r2SCAN meta-GGA run on K₂TeOF₄ in #63, P = 3 GPa finished: lattice constant a = 6.122 Å, unit-cell parameter b = 12.71 Å, unit-cell edge length c = 6.484 Å, volumetric mass density = 3.919 g/cm^3, average distance from each atom to its closest neighbor = 2.148 Å, distance from tellurium to the closest atom in its first coordination shell = 1.789 Å [experiment: K2TeOF4 (Cmcm): a = 6.3, b = 13.989, c = 6.517 Å (diffraction, on the paper's own axes)]
DFT (PBEsol) run on VTiSiN in #160, P = 1.5 GPa finished: lattice constant a = 2.916 Å, unit-cell edge length c = 18.94 Å, volumetric mass density = 5.035 g/cm^3, average distance from each atom to its closest neighbor = 2.155 Å, ⟨dNN⟩ (Ti site, 3-fold coordination) = 2.033 Å
DFT (PBEsol) run on rhombohedral germanium monotelluride, biaxially strained by -2% in the (0001) plane finished: lattice constant a = 4.073 Å, unit-cell edge length c = 10.62 Å, volumetric mass density = 6.536 g/cm^3, average distance from each atom to its closest neighbor = 2.803 Å, distance from tellurium to the closest atom in its first coordination shell = 2.803 Å, d_max from Te to its first coordination shell = 3.097 Å [experiment: unstrained GeTe (R3m): density = 6.14 g/cm³; unstrained GeTe (rhombohedral, R3m): a = 4.17, c = 10.71 Å]
DFT (PBE) run on LaVCuGe in Pnma finished: lattice constant a = 6.773 Å, unit-cell parameter b = 4.236 Å, unit-cell edge length c = 11.43 Å
DFT (PBEsol) run on Mg₂ZnO₃ in #139, biaxially strained by +1.5% in the (001) plane finished: lattice constant a = 3.041 Å, unit-cell edge length c = 12.53 Å, volumetric mass density = 4.641 g/cm^3, average distance from each atom to its closest neighbor = 2.083 Å, distance from magnesium to the closest atom in its first coordination shell = 2.072 Å, d_max from Mg to its first coordination shell = 2.151 Å
DFT (PBE) run on Ta₂O₅ (tantalum(V) oxide) in #25, ε_[100] = -1%, uniaxial finished: lattice constant a = 3.827 Å, unit-cell parameter b = 7.408 Å, unit-cell edge length c = 6.249 Å, volumetric mass density = 8.283 g/cm^3, average distance from each atom to its closest neighbor = 1.940 Å, distance from oxygen to the closest atom in its first coordination shell = 1.926 Å [experiment: unstrained Ta2O5 (phase not stated): density = 8.2 g/cm³ (given as specific gravity)]
DFT (PBEsol) run on SrCaScReO₆ in #216 finished: lattice constant a = 7.933 Å, volumetric mass density = 6.052 g/cm^3, average distance from each atom to its closest neighbor = 2.114 Å
r2SCAN meta-GGA run on GeScBiTe4 in F222 finished: lattice constant a = 8.585 Å, unit-cell parameter b = 8.590 Å, unit-cell edge length c = 12.08 Å, volumetric mass density = 6.238 g/cm^3, average distance from each atom to its closest neighbor = 2.940 Å
PBE+U run on Tl₂MnO₃ in #62 finished: lattice constant a = 10.11 Å, unit-cell parameter b = 3.102 Å, unit-cell edge length c = 12.33 Å
DFT (PBE) run on Pb₂ZrTiO₆ (lead zirconate titanate 50/50) in #25, biaxially strained by +2% in the (010) plane finished: lattice constant a = 4.102 Å, unit-cell parameter b = 7.865 Å, unit-cell edge length c = 4.557 Å, volumetric mass density = 7.335 g/cm^3, average distance from each atom to its closest neighbor = 2.036 Å, distance from lead to the closest atom in its first coordination shell = 2.460 Å
DFT (PBE) run on PrFe₄As₂ in #136 finished: lattice constant a = 7.573 Å, unit-cell edge length c = 3.798 Å
DFT (PBEsol) run on C36 TiCo₂, ε_[0001] = +1%, uniaxial finished: lattice constant a = 4.629 Å, unit-cell edge length c = 15.26 Å, volumetric mass density = 7.774 g/cm^3, average distance from each atom to its closest neighbor = 2.436 Å, distance from titanium to the closest atom in its first coordination shell = 2.702 Å, d_max from Ti to its first coordination shell = 2.866 Å [experiment: unstrained TiCo2 (C36, MgNi2 type, P63/mmc): a = 4.72, c = 15.37 Å]